[DFT-PBEsol] Cu2 I1 N1 (C2) (remark: doubtful): enthalpy of formation = 0.28 eV atom⁻¹
[DFT-PBEsol] Mo1 Ni6 Si6 (P6/mmm): enthalpy of formation = -0.56 eV atom⁻¹
[DFT-PBEsol] As2 Cu4 Li1 P1 (P4/mmm): enthalpy of formation = 0.00 eV atom⁻¹
[DFT-PBE] O8 Si3 Sn1 (C2): enthalpy of formation = -2.22 eV atom⁻¹
[MACE-MPA-0 (machine-learned potential)] Ni6 Sb1 Se2 (I4mm): enthalpy of formation = -0.18 eV atom⁻¹
[DFT-r2SCAN] Ba1 Ca1 Hf2 O6 (Pmm2) (remark: doubtful: it includes the strain energy of another functional's geometry): enthalpy of formation = -3.66 eV atom⁻¹
[DFT-PBEsol] rocksalt sodium bromide (Fm-3m) (remark: doubtful: the reference from which the result counts may be unsound): enthalpy of formation = -1.69 eV atom⁻¹; vs observed: formation enthalpy = -359.8 kJ/mol (B1, 298 K)
[PET-OMat-S (machine-learned potential)] PtSi (platinum silicide) (Pm-3m): enthalpy of formation = -0.21 eV atom⁻¹; vs observed: PtSi (Pnma): formation enthalpy = -120 kJ/mol (298.15 K)
[DFT-PBEsol] GaP (gallium phosphide): enthalpy of formation = -0.41 eV atom⁻¹; vs observed: formation enthalpy = -24.4 kcal/mol, or -0.529 eV/atom (sphalerite, 298 K, dissociation pressure)
[DFT-PBEsol] Pb1 S3 Se3 Zn5 (Cm): enthalpy of formation = -0.61 eV atom⁻¹
[PET-OMat-S (machine-learned potential)] Al1 C1 Cr1 Hf1 (P6_3mc): enthalpy of formation = -0.40 eV atom⁻¹
[PET-OMat-S (machine-learned potential)] Ga2 Se1 Te1 (P3m1), P3m1 site ordering, fraction of unlike pairs = 17% (remark: doubtful: it includes the strain energy of another functional's geometry): enthalpy of formation = -0.44 eV atom⁻¹
[PET-OMat-S (machine-learned potential)] ZrPbH3 (Cmcm): enthalpy of formation = -0.11 eV atom⁻¹
[DFT-PBEsol] Mo2ZrTiN4 (Pmm2): enthalpy of formation = -1.13 eV atom⁻¹
[DFT-r2SCAN] Ba2 Hg1 Mn1 S4 (P4/mmm) (remark: doubtful: it includes the strain energy of another functional's geometry): enthalpy of formation = -1.49 eV atom⁻¹
[DFT-r2SCAN] O2 Sn1 Zn1 (P4mm) (remark: doubtful: it includes the strain energy of another functional's geometry): enthalpy of formation = -1.29 eV atom⁻¹
[DFT (LDA)] epsilon-FeSi-type nickel monosilicide: enthalpy of formation = -0.51 eV atom⁻¹; vs observed: NiSi (Pnma): formation enthalpy = -86.3 kJ/mol
[DFT-r2SCAN] O6 Pb2 Sn1 Ti1 (P4/mmm) (remark: doubtful: it includes the strain energy of another functional's geometry): enthalpy of formation = -2.10 eV atom⁻¹
[DFT-PBEsol] Co1 Cu2 (C2/m): enthalpy of formation = 0.17 eV atom⁻¹
[PBE+U] Au1 F6 Ni1 V1 (P4_2nm): enthalpy of formation = -2.23 eV atom⁻¹
[DFT-PBEsol] Ba3 O9 Ti2 Zr1 (P4/mmm): enthalpy of formation = -3.30 eV atom⁻¹
[DFT (LDA)] LiInO2 (lithium indium oxide) (P4/mmm) (remark: doubtful: it includes the strain energy of another functional's geometry): enthalpy of formation = -1.65 eV atom⁻¹
[r²SCAN+rVV10] Ge1 Pb1 Se3 (P3m1) (remark: doubtful: it relaxed to a cell whose proportions differ from the given one's by over 8%): enthalpy of formation = -0.26 eV atom⁻¹
[DFT-PBEsol] W3Nb3Al2C4 (P3m1): enthalpy of formation = -0.30 eV atom⁻¹
[PET-OMat-S (machine-learned potential)] As2 Co1 Ni1 Si2 (R3m) (remark: doubtful: it relaxed to a cell whose proportions differ from the given one's by over 8%): enthalpy of formation = -0.17 eV atom⁻¹
[revPBE] Li2TiWO6 (P4/m): enthalpy of formation = -2.39 eV atom⁻¹
[DFT (LDA)] S4 Se2 Zr3 (P3m1): enthalpy of formation = -1.68 eV atom⁻¹
[optB88-vdW] Pd1 Se1 Te1 (P3m1): enthalpy of formation = -0.27 eV atom⁻¹
[SevenNet-l3i5 (machine-learned potential)] Ni3 Pd1 (Pmmn): enthalpy of formation = 0.01 eV atom⁻¹
[DFT-PBEsol] Al1 In3 O6 (Cm): enthalpy of formation = -1.91 eV atom⁻¹
[PBE+D3(BJ)] Bi2OSI2 (P-4m2): enthalpy of formation = -0.74 eV atom⁻¹
[DFT-PBE] Ge1 In1 O7 Sc1 Si1 (C2), C2 site ordering, fraction of unlike pairs = 0%: enthalpy of formation = -2.39 eV atom⁻¹